1. Ba3ZrTi2O9 (Cmm2), at 10 GPa: PBEsol cell volume per atom 12.7 A^3/atom
2. Nb2O5 (Pmm2), +0.8% biaxial strain in the (010) plane: PBEsol cell volume per atom 12.4 A^3/atom [experimental value: unstrained Nb2O5 (C2/c): volume = 11.91 Å³/atom (diffraction)]